Zn2Mo3O8 in P63mc, structure optimized with r2SCAN+U | G0W0@PBE | theoretical direct band gap 2.76 eV [expt.: smallest direct gap = 1.9 eV (single crystal, photoelectrochemical photocurrent spectrum)]
pseudobrookite MgTi2O5 | rVV10 | theoretical direct band gap 2.80 eV [expt.: band gap = 3.6 eV (298 K)]
cubic Na2S | r²SCAN | theoretical direct band gap 3.05 eV
La4FeSb2S10 in Pbcm | PBE+U | theoretical direct band gap 1.77 eV
Bi3(TeO6)(BO3) in P63 | GGA-PBEsol | theoretical direct band gap 2.87 eV
rock-salt KH | revPBE | theoretical direct band gap 3.62 eV
corundum-type V2O3 in R-3c | HSE06+D3 | theoretical direct band gap 2.10 eV [expt.: V2O3 (C2/c): band gap = 0.6 eV (at an unstated temperature)]
Ba2In2Se5 in Pbca, using the r2SCAN-rVV10 relaxed structure | LC-ωPBE | theoretical direct band gap 6.98 eV
Pr2Te4O11 in C2/c, structure from r2SCAN relaxation | PBE0 (remark: 4f levels left out) | theoretical direct band gap 5.58 eV
B20 RuGe | BEEF-vdW | theoretical direct band gap 0.23 eV [expt.: band gap = 0.15 eV (B20 cubic, ceramic, electrical resistivity)]
Tl4Nb2S11 in P-1 | HSE06+D3 | theoretical direct band gap 1.85 eV
marcasite-type RuAs2 in Pnnm, structure from r2SCAN relaxation | HSE06 | theoretical direct band gap 1.56 eV